Nb2TaHfN4 (R-3m) by LDA (remark: doubtful: it includes the strain energy of another functional's geometry) -> ΔH_f -1.8 eV atom⁻¹
Ga2S2Se (P-3m1) by RPBE+D3 -> calculated energy band gap 0.0 eV
Sr2NbPbO6 (P4/mmm) by r2SCAN -> average DOS within approximately ±0.2 eV of the Fermi level 0.052 states/eV per atom
SnInAg9Sb (P4mm), +2.4% uniaxial strain along [110] by PBEsol -> average DOS within approximately ±0.4 eV of the Fermi level 0.312 states/eV per atom
VWHfC3 (P3m1) by PBEsol (remark: doubtful: it includes the strain energy of another functional's geometry) -> ΔH_f -0.4 eV atom⁻¹
Ge2SnN4 (R3m) by PET-OMat-S (machine-learned potential) -> Hill shear modulus 122.0 GPa, E_Hill 300.2 GPa, C11 379.1 GPa, C12 107.9 GPa, C13 75.37 GPa, C33 394.2 GPa
yellow TlI by HSE06 -> calculated energy band gap 2.5 eV [measured: band gap = 2.79 eV]
zinc-blende SnC by LDA+SOC -> average volume per atom 16 Å³/atom
WNbCN (Pmm2), +2.25% shear strain between [001] and [010] by PBE -> average DOS within approximately ±0.2 eV of the Fermi level 0.116 states/eV per atom, strain energy 3.641 meV atom⁻¹, τ 4.697 GPa
B2 MgAg (Pm-3m), -0.75% biaxial strain in the (111) plane by SevenNet-0 (machine-learned potential) -> average volume per atom 18 Å³/atom [measured: unstrained MgAg (Pm-3m): volume = 16.85 Å³/atom (diffraction)]
ordered CdTe0.25Se0.75 (P-43m), on the lattice of Hg4TeSe3 by PET-OMat-S (machine-learned potential) -> lowest zone-center optical phonon frequency (negative if imaginary) 43.41 cm⁻¹
AgCs2SbBr6 double perovskite (Fm-3m), -1% biaxial strain in the (001) plane by LDA -> strain energy 1.544 meV atom⁻¹, average in-plane stress (tensile positive) -0.793 GPa
ordered Hg0.5Zn0.5Te (R3m), +3% biaxial strain in the (0001) plane, other dimensions held by PET-OMAD-S (machine-learned potential) -> strain energy 16.10 meV atom⁻¹, average in-plane stress (tensile positive) 2.615 GPa
B4N3P (Pmm2) by r2SCAN (remark: doubtful) -> hole effective mass m_h* harmonically averaged over directions 0.416 m0
rock-salt TiN (Fm-3m), +1.5% biaxial strain in the (001) plane by GFN1-xTB (tight binding) (remark: without LO-TO splitting) -> highest Γ-point phonon frequency 314 cm⁻¹
Mg (Im-3m) by r²SCAN+D3(BJ) -> bulk modulus K 41 GPa [measured: Mg (P63/mmc): bulk modulus = 34.1 GPa (298 K)]
TiFeLaCaO6 (F-43m) by PBEsol -> net magnetic moment μ 0.1 μ_B/atom
ordered MoS0.25Se1.75 (Pm), -1% uniaxial strain along [100] by GFN1-xTB (tight binding) (remark: doubtful: it relaxed to a cell whose proportions differ from the given one's by over 8%) -> electron effective mass 1.03 m0
MoTi2N3 (I4/mmm), at 8 GPa by PBEsol -> unit-cell parameter a 2.972 Å, c lattice constant 12.61 Å, ρ_calc 6.971 g/cm³, mean nearest-neighbour (NN) spacing 2.082 Å, shortest N–X distance (X in the first shell) 2.076 Å, maximum first-shell N–neighbour separation r_max 2.143 Å
K2TaSbO6 (P4/mmm) by PBE0@PBE -> calculated energy band gap 3.0 eV
AlRu2Mn (I4/mmm) by PBEsol -> average volume per atom 13 Å³/atom
TiFe2O5 (Cmc21), -1.5% uniaxial strain along [100] by PBE -> average volume per atom 12 Å³/atom [measured: unstrained TiFe2O5 (C2/c): volume = 10.43 Å³/atom (diffraction)]
clinoenstatite-type MgGeO3 by PBEsol -> average volume per atom 11 Å³/atom [measured: volume = 10.88 Å³/atom (293 K, diffraction)]
GaAl2Sb3 (P3m1) by LDA -> electron effective mass 0.06 m0
SrNiSnH (P4/nmm), +2.4% biaxial strain in the (100) plane by LDA -> c lattice constant 8.100 Å, ρ_calc 5.902 g/cm³, mean nearest-neighbour (NN) spacing 2.463 Å, shortest Ni–X distance (X in the first shell) 2.469 Å, maximum first-shell Ni–neighbour separation r_max 2.488 Å, relative change in the (100) interplanar spacing -1.360 %
MgZn3O4 (Amm2) by PBE -> unit-cell parameter a 3.277 Å, lattice constant b 6.537 Å, c lattice constant 9.208 Å, ρ_calc 4.788 g/cm³, mean nearest-neighbour (NN) spacing 1.994 Å
Li3Cr2MnO6 (P-1) by PBE+U -> largest on-site spin moment 3.840 μB
PbSiC2 (P3m1) by PBE -> electron effective mass 0.15 m0
ZnSnO2 (P-6m2) by HSE06 -> calculated energy band gap 0.0 eV
ordered Ga1.5Al0.5O3 (Cm) by PET-OMAD-S (machine-learned potential) -> average volume per atom 10 Å³/atom
AlGa2As3 (Cm), Cm order with 50% unlike pairs by PBE+D3(BJ) -> electron effective mass 0.05 m0
NbFeCaSrO6 (F-43m) by PBE (remark: doubtful) -> average DOS within approximately ±0.2 eV of the Fermi level 0.499 states/eV per atom, electron spin polarization in an energy window around E_F -32.25 %